Simulation summary

| compound | space group | case | theory | volume per atom [Å3/atom] | measured |
|---|---|---|---|---|---|
| Ba2CaWO6 (barium calcium tungsten oxide) | I4/m | - | LDA | 14.1 | volume 14.76 Å³/atom (diffraction) |
| V12AlSn3 | Pmmm | at 10 gigapascals | PBE | 14.1 | - |
| Ba2OI2 | Cmmm | +1% uniaxial strain along [010] | PET-MAD-S 1.6 (machine-learned potential) | 35.0 | - |
| HfCoNiSi2 | I-4m2 | - | MACE-MPA-0 (machine-learned potential) | 13.6 | - |
| TiWO5 | Pmn21 | (001)-plane biaxial strain: -0.5% | PBEsol | 13.0 | - |
| Bi2ScAlO6 | P4/mmm | at 3 gigapascals | PBEsol | 11.7 | - |
| ordered Sn0.125Si0.375Ge0.5 | Amm2 | (001)-plane biaxial strain: -1.2% | PET-OMAD-S (machine-learned potential) | 22.6 | - |
| calcite-type scandium orthoborate | - | - | PBE | 10.3 | volume 9.93 Å³/atom (diffraction) |
| IrO2 | P42/mnm | at 4 GPa | PET-MAD-S 1.6 (machine-learned potential) | 10.5 | IrO2 (P42/mnm) at ambient pressure: volume 10.68 Å³/atom (diffraction) |
| NiAs-type molybdenum mononitride | P63/mmc | - | optB88-vdW | 10.2 | MoN (P63mc): volume 10.01 Å³/atom (diffraction) |
| InTe (indium(II) telluride) | P63/mmc | (0001)-plane biaxial strain: -3.6% | PBE+D3(BJ) | 33.5 | unstrained InTe (Fm-3m): volume 29.22 Å³/atom (diffraction) |
| Mg4ZrN4 | P-43m | +0.5% biaxial strain in the (001) plane | PET-OMAD-S (machine-learned potential) | 13.3 | - |
| BiInTa2Se8 | P2 | at 1 gigapascals | MACE-MPA-0+D3(BJ) (machine-learned potential) | 24.0 | - |
| AgAlTe2 | I-42d | +1.5% uniaxial strain along [100] | LDA | 29.0 | unstrained AgAlTe2 (I-42d): volume 29.31 Å³/atom (diffraction) |
| YSc3InN5 | Imm2 | at 10 GPa | PBEsol | 11.5 | - |
| SnGeSeTe | R3m | +1% [0001] uniaxial strain | PBE | 28.5 | - |
| LiNaIn2Se4 | I-4 | - | MACE-MPA-0+D3(BJ) (machine-learned potential) | 27.8 | - |
| Ti2RuFeO6 | R3 | - | AM05 | 10.2 | - |
| SrLa2Cu2O6 | I4/mmm | - | SevenNet-l3i5 (machine-learned potential) | 13.6 | - |
| Fe3P2O10 | C2/m | +1% uniaxial strain along [100] | MACE-MPA-0 (machine-learned potential) | 12.0 | - |
| RuAl2 | I4/mmm | - | WC | 13.8 | - |
| MnIr3 | Cmcm | (001)-plane biaxial strain: +2% | PET-OMat-S (machine-learned potential) | 14.2 | - |
| ordered SnS0.75Se1.25 | Cm | - | SevenNet-l3i5+D3(BJ) (machine-learned potential) | 24.9 | - |
| Al2O3 (aluminium oxide) | R3m | - | PBE | 9.3 | Al2O3 (R-3c): volume 8.49 Å³/atom (diffraction) |